First-principles data

| Compound | Symmetry | Case | Method | Remark | Result | observed |
|---|---|---|---|---|---|---|
| Y3ScHfZrO10 | Cm, no. 8 | - | GGA-PBE | - | atomic volume 15.3 A^3/atom | - |
| Li2TaNbO6 | C2, no. 5 | - | GGA-PBE | - | computed energy gap 3.83 eV | - |
| InGa4N5 | R3m, no. 160 | neutral Ga monovacancy (VGa) (site 4 of 4), periodic cell with 30 atoms | GGA-PBE | - | average outward breathing displacement of the defect's nearest neighbours 0.262 angstrom; largest atomic shift in the host crystal 0.275 angstrom | - |
| InAs | - | (10-10) film, about 8 Å thick, with N for the outermost As | HSE06@PBE | - | electron affinity (EA) 4.56 eV | - |
| ZrTiN2 | Pmmn, no. 59 | - | GGA-PBE | - | atomic volume 10.9 A^3/atom | - |
| Mg4Zn3O7 | C2/m | neutral Zn vacancy (site 2 of 2), 56-atom cell, from the pure elements | r2SCAN+D4 | doubtful: it includes the strain energy of another functional's geometry | E_f 4.79 eV | - |
| TiNiAl2(100) surface | I4/mmm, no. 139 | 6.5 Å thick layer | r²SCAN | doubtful | magnetization M 0.34 μB/atom | - |
| NbTiN2(10-10) surface | P-3m1, no. 164 | 10.1 Å thick layer | r²SCAN | - | computed energy gap 0.00 eV | - |
| Cu2AgTeS3Cl | Cm, no. 8 | - | PET-OMat-S+D3(BJ) (machine-learned potential) | - | Hill shear modulus 18.62 GPa; Young's modulus (Voigt–Reuss–Hill average) 50.24 GPa; maximum zone-centre vibrational frequency of the computational cell 347.7 1/cm; mixing energy relative to Cu3TeS3Cl and Ag3TeS3Cl in the R3m structure -3.867 meV per atom; ν_VRH 0.349; longitudinal wave velocity of the polycrystalline aggregate 4.027 km s⁻¹ | - |
| MgZn4SeTe4 | Imm2 | (100) surface, 8.7 Å film | GGA-PBE | - | E_vac − E_VBM 5.36 eV | - |
| LaIrNiAs2 | Cmme, no. 67 | Ni-site Al (AlNi), 1 out of 6 | GGA-PBE | - | unit-cell edge length a 6.175 angstrom; unit-cell parameter b 6.176 angstrom; length of lattice vector c 9.823 angstrom; mean dopant-site bond length (CN = 4) 2.605 angstrom; change in cell volume per atom 1.489 % | - |
| MgZn2O3 | Cm, no. 8 | Mg-site Cu (CuMg) (site 1 of 2), 1 out of 6 | r²SCAN | doubtful: it includes the strain energy of another functional's geometry | energy of substitution 5.08 eV | - |
| CrAu4(110) surface | I4/m, no. 87 | 9.3 Å thick layer | RPBE | - | density of states N(E) averaged over approximately EF ± 0.2 eV 0.399 states/eV per atom; spin polarization near EF 25.88 %; maximum site-projected spin moment 3.827 μB | - |
| alpha′-CoFe | - | - | r²SCAN | - | atomic volume 11.4 A^3/atom | volume = 11.66 Å³/atom (diffraction) |
| MoWS2Se2 | - | 2D sheet | GGA-PBEsol | doubtful: the cell and its end members may not have kept one structure | E_mix (reference: WSSe and MoSSe sheets of the same type) -1.999 meV per atom | - |
| 2H-WSe2 | - | - | rev-vdW-DF2 | doubtful | calculated density 9.171 g/cm³ | density = 9 g/cm³ (hexagonal) |
| MoGeSi | I4mm | - | GGA-PBEsol | doubtful | density of states N(E) averaged over approximately EF ± 0.2 eV 0.124 states/eV per atom | - |
| B8P3N5 | Cm, no. 8 | - | PBE+D3(BJ) | - | hole effective mass mh* harmonically averaged over directions 0.332 m_e | - |
| Cd2SSe | R-3m, no. 166 | - | r²SCAN | doubtful | density of states N(E) averaged over approximately EF ± 0.4 eV 0.055 states/eV per atom | - |
| Al5GaN6 | P31m, no. 157 | neutral Ga-on-Al antisite (GaAl) (site 1 of 2), periodic cell with 36 atoms | HSE06@PBE | - | computed maximum gap around the Fermi energy 5.029 eV; computed E_gap (HOMO-LUMO) 5.029 eV | - |
| Ga2GeTe(11-20) surface | R3m, no. 160 | 4.2 Å thick layer | DFT-LDA | - | surface energy σ 0.53 J m⁻² | - |
| Ga3Al5As8 | Cm, no. 8 | - | HSE | - | computed energy gap 1.91 eV | - |
| Mg2AgCuSb2 | R3m, no. 160 | neutral Li interstitial (Li_i), 24 atoms per supercell, pure elements as reference | PBE+D3 | doubtful: it includes the strain energy of another functional's geometry | E_f -0.19 eV | - |
| BiTiO3 | P4mm, no. 99 | - | GGA-PBEsol | - | computed energy gap 0.00 eV | - |
| TaMoN2(10-10) surface | P-3m1, no. 164 | 5.0 Å thick layer | GGA-PBEsol | doubtful | density of states N(E) averaged over approximately EF ± 0.2 eV 0.349 states/eV per atom | - |
| TiNbGe2 | Cmmm | (010) surface, 7.0 Å film | GGA-PBE | doubtful: it includes the strain energy of another functional's geometry | surface energy σ 1.08 J m⁻² | - |
| ZrTiTeSe3 | - | 2D sheet | DFT-LDA | doubtful: it includes the strain energy of another functional's geometry | E_mix (reference: ZrTiSe4 and ZrTiTe4 sheets of the same type) -9.524 meV per atom | - |
| WMoSSe3 | Cm | sheet, 1 layer | PBE+D3(BJ) | doubtful | E_vac − E_VBM 5.14 eV | - |
| HfNi3(0001) surface | P6_3/mmc, no. 194 | 10.7 Å thick layer | GGA-PBE | - | workfunction 4.71 eV | - |
| GaAlP2(11-20) surface | P3m1, no. 156 | 3.8 Å thick layer | GGA-PBEsol | - | surface energy σ 0.73 J m⁻² | - |
| SnSi5Ge6 | Pm | neutral Si-on-Ge antisite (site 6 of 6), 24-atom cell, from the pure elements | PET-MAD-S 1.6 (machine-learned potential) | - | E_f 0.02 eV | - |
| Sc2InN3 | C2/m | neutral Sc-on-In antisite, 24-atom cell, from the pure elements | PET-OMat-S (machine-learned potential) | - | E_f -4.61 eV | - |